Crystal & Symmetry & Functional & Bulk elastic modulus [GPa] & expt. \\
\hline
tetragonal La$_{9}$As$_{5}$O$_{5}$ & P4/n & r2SCAN+rVV10 & 80 & - \\
monoclinic CdIn$_{4}$Sb$_{4}$Se & Cm & r2SCAN+rVV10 & 46 & - \\
tetragonal Pt$_{4}$Zn$_{3}$Ga & I4/mmm & DFT-r2SCAN & 199 & - \\
orthorhombic Th$_{2}$Al$_{2}$C$_{3}$ & Pnnm & DFT-r2SCAN & 149 & - \\
elpasolite cesium lithium lanthanum chloride & - & r2SCAN+rVV10 & 25 & - \\
rhombohedral Gd$_{2}$Al$_{3}$ & R$\bar{3}$m & DFT-r2SCAN & 66 & - \\
pyrochlore gadolinium stannate & - & DFT-r2SCAN & 185 & bulk modulus 192.8 GPa (powder, ultrasonic resonance) \\
rhombohedral Sc$_{5}$C & R$\bar{3}$m & DFT-r2SCAN & 68 & - \\
LaB3O6 & C2/c & r2SCAN+rVV10 & 135 & - \\
tetragonal ordered ZnSe$_{0.5}$S$_{0.5}$ & P$\bar{4}$m2 & DFT-PBEsol & 72 & - \\
γ-Au$_{5}$Zn$_{8}$ & I$\bar{4}$3m & DFT-r2SCAN & 126 & - \\
monoclinic Mg$_{3}$Al$_{9}$O$_{15}$N & Pm & DFT-r2SCAN & 207 & - \\
tetragonal Ti$_{5}$Al$_{2}$Sn & I4/mmm & DFT-PBEsol & 122 & - \\
cubic Ti$_{16}$Fe$_{15}$Ge & Fm$\bar{3}$m & DFT-r2SCAN & 69 & - \\
tetragonal Zr$_{2}$Ir & I4/mcm & DFT-PBEsol & 143 & - \\
RuB26N27 & Cm & r2SCAN+rVV10 & 141 & - \\
tetragonal lithium metaborate & - & DFT-r2SCAN & 172 & - \\
orthorhombic Sc$_{11}$Cu$_{4}$Al$_{9}$ & Cmmm & DFT-r2SCAN & 88 & - \\
rhombohedral Ca$_{3}$PbSe$_{4}$ & R$\bar{3}$m & r2SCAN+rVV10 & 54 & - \\
orthorhombic ErNiGe & Pnma & DFT-r2SCAN & 119 & - \\
TbSnGe & Cmcm & r2SCAN+rVV10 & 74 & - \\
rhombohedral magnesium indium selenide & R$\bar{3}$m & r2SCAN+rVV10 & 34 & - \\
cubic thorium dodecaboride & Fm$\bar{3}$m & DFT-PBEsol & 238 & - \\
tetragonal Co$_{3}$Al$_{2}$Si & P4/mmm & DFT-r2SCAN & 206 & - \\
orthorhombic Ba$_{2}$MnTe$_{3}$ & Pnma & r2SCAN+rVV10 & 34 & - \\
SrV4O9 & P4/n & r2SCAN+U & 55 & - \\
orthorhombic La$_{2}$Ir$_{2}$Ga & Cmce & DFT-r2SCAN & 109 & - \\
Cu7Au5 & C2/m & DFT-r2SCAN & 157 & - \\
rhombohedral Nb$_{4}$Ru & R$\bar{3}$m & DFT-r2SCAN & 208 & - \\
monoclinic ordered Sr$_{0.25}$Ca$_{0.75}$TiO$_{3}$ & Pm & DFT-r2SCAN & 158 & - \\
rhombohedral Y$_{7}$Sc$_{24}$NbO$_{48}$ & R$\bar{3}$ & DFT-r2SCAN & 177 & - \\
monoclinic InSb$_{3}$Se$_{6}$ & P2$_{1}$/m & r2SCAN+rVV10 & 27 & - \\